DFT results

## half-Heusler BiNiEr
DFT-r2SCAN results
total magnetic moment per atom: 0.99 μ_B/atom

## In₃Sb₃Se₄Te₅ (Cm)
PET-OMat-S+D3(BJ) (machine-learned potential) results
polycrystalline shear modulus in the Voigt-Reuss-Hill approximation: 16.07 GPa
Hill Young's modulus E_H: 41.91 GPa

## SnTiS₂Se₂ (Cm), -1.2% uniaxial strain along [100]
DFT-PBE results
largest S–ligand distance in the first coordination shell: 2.722 angstrom
average transverse strain: 0.319 %

## GaInPSb (P3m1), +2.4% biaxial strain in the (0001) plane
PET-OMat-S (machine-learned potential) results
remark: without LO-TO splitting
ω_max(Γ): 304 cm⁻¹

## CdI2-type MgI₂
DFT (LDA) results
polycrystalline shear modulus in the Voigt-Reuss-Hill approximation: 11.80 GPa
Hill Young's modulus E_H: 29.64 GPa
second-order elastic constant C11: 53.03 GPa
second-order elastic constant C12: 15.18 GPa
second-order elastic constant C13: 8.63 GPa

## HfSi (Cmmm), started as Cmmm
PET-MAD-S 1.6 (machine-learned potential) results
volume per atom: 17.5 Å3/atom
expt.: HfSi (Pnma): volume = 16.97 Å³/atom (diffraction)

## SnCdSi₂O₆ (C2/c), +2.4% biaxial strain in the (001) plane, other dimensions held
TPSS results
m_e*: 1.70 m_e

## Sb (Fm3̄m)
PBE+D3(BJ) results
calculated electronic band gap: 0.00 eV
expt.: Sb (amorphous): band gap = 0.1 eV

## Sc₅Al₂N₇ (I4̄m2)
MACE-MPA-0 (machine-learned potential) results
formation energy per atom: -1.54 eV per atom

## fluorite-type NiSi₂
DFT-PBE results
volume per atom: 13.5 Å3/atom
expt.: volume = 13.17 Å³/atom (diffraction)

## Ge3Si3N8 (Pm), +1.5% biaxial strain in the (001) plane
DFT-PBEsol results
m_e*: 0.35 m_e

## NbW3S8 (Pmm2), +1% biaxial strain in the (010) plane
GFN1-xTB (tight binding) results
volume per atom: 17.2 Å3/atom

## Ba2GaTaO6 (P4/mmm)
DFT-PBE results
volume per atom: 13.7 Å3/atom

## CdZnTe₂ (R3m)
DFT-HSE06 results
calculated electronic band gap: 1.50 eV

## NbTaP₂ (Imm2)
DFT-PBEsol results
lowest optical-branch frequency at the BZ center (negative for an imaginary mode): 159.0 cm⁻¹

## A15 GaMo₃, +0.75% biaxial strain in the (001) plane
PW91 results
density of states N(E) averaged over approximately E_F ± 0.2 eV: 0.467 states/eV per atom

## fluorite CdF₂, -1.5% uniaxial strain along [110]
PET-OMat-S (machine-learned potential) results
E_strained − E_unstrained: 0.468 meV atom⁻¹
longitudinal stress in uniaxial tension (+) or compression (−): -0.766 GPa

## KNaCl2 (P-3m1), -0.75% biaxial strain in the (0001) plane
TASK results
directional harmonic mean hole mass ⟨1/m_h*⟩⁻¹: 1.948 m_e

## ZrSn3Se8 (P-3m1), +1.5% biaxial strain in the (0001) plane
rVV10 results
unit-cell parameter a: 3.959 angstrom
length of lattice vector c: 24.06 angstrom
ρ: 5.487 g/cm³
average nearest-neighbor distance: 2.782 angstrom
smallest first-neighbour distance of selenium: 2.754 angstrom
largest Se–ligand distance in the first coordination shell: 2.792 angstrom

## In₂Sb₂Se₃Te₃ (Cm)
rev-vdW-DF2 results
volume per atom: 29.9 Å3/atom

## Rb2Sr2Cl3I3 (Pmmm)
rev-vdW-DF2 results
B_0: 18 GPa

## Ni₂Co₂RuFe (Pm), +2% uniaxial strain along [010]
PET-OMat-S (machine-learned potential) results
volume per atom: 11.6 Å3/atom

## TiZrPb₂O₆ (I4mm), +1.5% biaxial strain in the (001) plane, other dimensions held
PBEsol0 results
calculated electronic band gap: 3.95 eV

## AlInMg₃O₆ (R3m)
SevenNet-l3i5 (machine-learned potential) results
volume per atom: 11.8 Å3/atom

## SiTa (I-4m2)
DFT-PBEsol results
density of states N(E) averaged over approximately E_F ± 0.2 eV: 0.542 states/eV per atom

## CeBrCl₂ (Pm)
PET-OMat-S (machine-learned potential) results
lowest optical-branch frequency at the BZ center (negative for an imaginary mode): 70.32 cm⁻¹

## AlCu₂Ag₂ (Immm), +1.2% biaxial strain in the (100) plane
DFT (LDA) results
density of states N(E) averaged over approximately E_F ± 0.2 eV: 0.271 states/eV per atom

## MgCaNH (I4₁md), -1.5% biaxial strain in the (100) plane
DFT (LDA) results
volume per atom: 12.6 Å3/atom

## Mg2TiSiO6 (R3)
SevenNet-0 (machine-learned potential) results
second-order elastic constant C44: 70.99 GPa
VRH Poisson's ratio: 0.287
polycrystalline longitudinal sound velocity: 8.635 km s⁻¹
polycrystalline transverse sound velocity: 4.718 km s⁻¹
Debye temperature (elastic): 732.5 K

## 2H-InAs
DFT-PBEsol results
second-order elastic constant C44: 21.10 GPa
VRH Poisson's ratio: 0.300
Vickers hardness (empirical model): 3.861 GPa
polycrystalline longitudinal sound velocity: 4.005 km s⁻¹
polycrystalline transverse sound velocity: 2.141 km s⁻¹
Debye temperature (elastic): 233.8 K
expt.: InAs (F-43m): Poisson's ratio = 0.28 (polycrystal), longitudinal speed of sound = 4.28 km/s, transverse speed of sound = 2.35 km/s; InAs (sphalerite, F-43m): microindentation hardness = 330 kgf/mm², Debye temperature = 249 K (0 K)

## SnSc₂PdO₆ (P6̄m2)
DFT-PBEsol results
ρ: 5.522 g/cm³
average nearest-neighbor distance: 2.047 angstrom
unit-cell parameter a: 3.527 angstrom
length of lattice vector c: 11.47 angstrom
mean distance between the palladium site and the 5 closest atoms: 2.023 angstrom

## PbGe₂C₃ (P3m1)
GW (G0W0 from LDA) results
calculated minimum vertical band gap: 1.295 eV